{"compound": "SiC (carborundum)", "space_group": "#156", "system": "biaxially strained by +3% in the (10-10) plane", "experiment": "unstrained SiC (51-layer polytype, R3m): volume 10.34 Å³/atom (diffraction)", "method": "EDIP (force field)", "volume per atom [Å³ per atom]": 10.8}
{"compound": "OsTl2Cl3Br3", "space_group": "#42", "system": "biaxially strained by +2.4% in the (001) plane", "method": "PBEsol", "volume per atom [Å³ per atom]": 27.2}
{"compound": "1T-hafnium(IV) selenide", "space_group": "#164", "method": "LDA", "volume per atom [Å³ per atom]": 23.3}
{"compound": "Rh3Co7", "space_group": "P3m1", "system": "+1% biaxial strain in the (0001) plane", "method": "PET-OMat-S (machine-learned potential)", "volume per atom [Å³ per atom]": 12.1}
{"compound": "B-gadolinium sesquioxide", "system": "biaxially strained by -2.4% in the (001) plane", "experiment": "unstrained Gd2O3 (Ia-3): volume 15.80 Å³/atom (293 K, diffraction)", "method": "CHGNet 0.3.0 (machine-learned potential)", "volume per atom [Å³ per atom]": 14.4}
{"compound": "ZrSi2O6", "space_group": "#21", "system": "under uniaxial strain of -1% in the [010] direction", "method": "PET-OMat-S (machine-learned potential)", "volume per atom [Å³ per atom]": 17.4}
{"compound": "WHfC2", "space_group": "#166", "system": "under uniaxial strain of +1% in the [1-100] direction", "method": "MACE-MPA-0 (machine-learned potential)", "volume per atom [Å³ per atom]": 11.3}
{"compound": "hexagonal BaTiO3", "space_group": "P63/mmc", "system": "+1% uniaxial strain along [1-100]", "experiment": "unstrained BaTiO3 (P63/mmc): volume 13.21 Å³/atom (296 K, diffraction)", "method": "r²SCAN", "volume per atom [Å³ per atom]": 13.3}
{"compound": "TiV4Mo", "space_group": "F-43m", "system": "-1.6% uniaxial strain along [001]", "method": "PBEsol", "volume per atom [Å³ per atom]": 14.0}
{"compound": "HgTe", "space_group": "F-43m", "experiment": "volume 33.50 Å³/atom (diffraction)", "method": "PBE", "volume per atom [Å³ per atom]": 36.7}
{"compound": "Co8RhIr", "space_group": "#156", "system": "biaxially strained by +0.75% in the (0001) plane", "method": "MACE-MPA-0 (machine-learned potential)", "volume per atom [Å³ per atom]": 12.0}
{"compound": "Cu2ZnSnSe4", "space_group": "Fmm2", "experiment": "Cu2ZnSnSe4 (I-42m): volume 22.93 Å³/atom (diffraction)", "method": "r²SCAN", "volume per atom [Å³ per atom]": 23.1}